compound, space group, system, method, remark, result, expt.
RbMgBO3, "P63/mmc, No. 194", "zinc-for-boron substitution, 1 of 6 replaced", PBEsol+D3(BJ), "doubtful: the moment doesn't fit the electron count, so bands are partly filled on this k-mesh", net μ_spin per cell 0.847 Bohr magnetons; largest local magnetic moment (spin contribution) 0.093 Bohr magnetons, -
ZrO2(100) surface, Pca21, slab thickness = 10.6 Å, DFT-PBE, -, CBM depth below vacuum 3.34 eV, ZrO2 (phase not stated): electron affinity 2.5 eV
ordered Zr0.5Ti0.5N, R-3m, "Hf replacing Ti (Hf_Ti), 25% Hf doping", DFT-PBE, -, D(E) averaged from about 0.4 eV below to about 0.4 eV above E_F 0.374 states/eV per atom, -
LiCdPtSn(110) surface, F-43m, slab thickness = 4.6 Å, DFT-r2SCAN, -, ⟨d_NN⟩ 2.768 Å; slab thickness d between the centres of the outermost atoms 2.768 Å; shortest interatomic contact 2.724 Å, -
Pt3Ge, C2/m, -, DFT-PBEsol, -, shortest interatomic contact 2.445 Å, -
K2HgO2(110) surface, I4/mmm, slab thickness = 8.3 Å, HSE06@PBE, -, CBM depth below vacuum 1.66 eV, -
cubic LaAlO3, -, -, DFT-PBEsol, -, volume 10.8 Å³ per atom, volume 11.11 Å³/atom (diffraction)
Cd3Hg2Te5, I-4m2, "(100) surface, 9.2 Å film", DFT-PBEsol, -, specific surface energy 0.22 J/m^2, -
HfTi2N3, P-3m1, "O replacing N (O_N) (site 1 of 4), 16.7% O doping", PW91, -, D(E) averaged from about 0.4 eV below to about 0.4 eV above E_F 0.412 states/eV per atom, -
wurtzite CuI(10-10) surface, -, slab thickness = 7.4 Å, PET-MAD-S 1.6+D3(BJ) (machine-learned potential), -, specific surface energy 0.30 J/m^2, -
TiW(010) surface, Cmmm, slab thickness = 13.7 Å, DFT-PBEsol, -, WF 4.12 eV, -
SrCaZrRuO6, I-4, -, WC, -, D(E) averaged from about 0.4 eV below to about 0.4 eV above E_F 0.294 states/eV per atom; spin polarization near E_F -65.06 %; largest local magnetic moment (spin contribution) 1.341 Bohr magnetons, -
WC-type NbN, P-6m2, "(11-20) surface, 8.8 Å film", DFT-PBEsol, -, WF 3.77 eV, NbN (phase not stated): work function 3.92 eV
ZrTe(11-20) surface, P-6m2, slab thickness = 15.2 Å, PET-OMAD-S (machine-learned potential), -, specific surface energy 1.12 J/m^2, -
KCl, -, -, DFT-HSE06, -, computed band gap 6.41 eV, band gap 8.7 eV
orthorhombic PtSi, -, "neutral Pt vacancy (V_Pt), 32 atoms/cell", optB88-vdW, -, D(E) averaged from about 0.4 eV below to about 0.4 eV above E_F 0.252 states/eV per atom, -
HfNbV4, R-3m, -, DFT-PBEsol, doubtful, D(E) averaged from about 0.4 eV below to about 0.4 eV above E_F 1.477 states/eV per atom, -
TiSSe, -, "Bi replacing Se (Bi_Se) in a sheet, substituted fraction x = 1/12", DFT-PBE, doubtful, substitution energy E_sub 1.51 eV, -
GeSi5, P2/m, -, GFN1-xTB (tight binding), -, computed largest E_g near the Fermi energy 0.405 eV; computed E_gap (HOMO-LUMO) 0.405 eV, -
ZrTaC2(10-10) surface, R-3m, slab thickness = 5.6 Å, DFT-PBEsol, -, ⟨d_NN⟩ 2.071 Å; slab thickness d between the centres of the outermost atoms 4.434 Å; shortest interatomic contact 1.988 Å, -
Ca2NF, R-3m, "neutral Ca vacancy (V_Ca), 28 atoms/cell", PBE+D3(BJ), -, net μ_spin per cell 2 Bohr magnetons; largest local magnetic moment (spin contribution) 0.339 Bohr magnetons, -
ZrTiNbN3, I4mm, "neutral antisite Nb on the Ti sublattice (Nb_Ti), (001)-oriented, in-plane biaxial strain of -1%, supercell size 30 atoms", DFT-PBE, -, mean radial shift ⟨Δr⟩ of the defect's first neighbours (negative if inward) 0.053 Å; displacement d_max of the most displaced host atom 0.091 Å, -
Ru2Sb2TeS, P21, -, DFT-PBE, without LO-TO splitting, maximum zone-center phonon frequency (no LO-TO splitting) 335 1/cm, -
anatase TiO2, I41/amd, "(110) surface, 6.7 Å film", DFT-HSE06, -, computed band gap 3.69 eV, "bulk TiO2 (anatase, I41/amd): band gap 3.2 eV (bulk value)"
ordered PtGe0.5Si0.5, P4mm, -, DFT-PBEsol, without LO-TO splitting, maximum zone-center phonon frequency (no LO-TO splitting) 338 1/cm, -
Ba2SrTi3O9, Pm, -, DFT-PBE, -, formation energy -3.12 eV/atom, -
ordered Ge0.5Si4.5C, Cm, -, DFT-r2SCAN, -, D(E) averaged from about 0.4 eV below to about 0.4 eV above E_F 0.087 states/eV per atom, -
InGa2AlPN3, Pm, -, DFT-PBEsol, -, mass per unit volume 5.219 g/cm³; ⟨d_NN⟩ 2.034 Å; unit-cell edge length a 5.632 Å; cell parameter along the b axis 3.337 Å; c-axis length 6.001 Å; β (conventional cell) 92.12 degrees, -
2H-WSSe, -, "two-dimensional crystal, layer count 3", r²SCAN+D3(BJ), -, cleavage energy 0.54 J/m^2, -
ordered NiGe0.5Si0.5(010) surface, Pmn21, slab thickness = 16.0 Å, DFT (LDA), -, WF 4.91 eV, -
V2MnFe, P4/mmm, -, MACE-MPA-0 (machine-learned potential), -, formation energy -0.24 eV/atom, -
FeCo2Ni, P4/mmm, -, DFT-PBEsol, -, computed band gap 0.00 eV, -